Computed values

DFT (PBEsol) run on AlBN2 (R3m) finished: volume per atom = 8.2 Å3/atom
SevenNet-0 (machine-learned potential) run on NbS2 (P42/mnm), at 2.5 GPa finished: volume per atom = 20.3 Å3/atom
DFT (PBEsol) run on Nb₃Au₂ (I4/mmm, no. 139), +3% uniaxial strain along [100] finished: volume per atom = 17.4 Å3/atom [expt.: unstrained Nb3Au2 (I4/mmm): volume = 17.34 Å³/atom (diffraction)]
r2SCAN meta-GGA run on GdScO2 (R-3m), at 12 GPa finished: volume per atom = 15.9 Å3/atom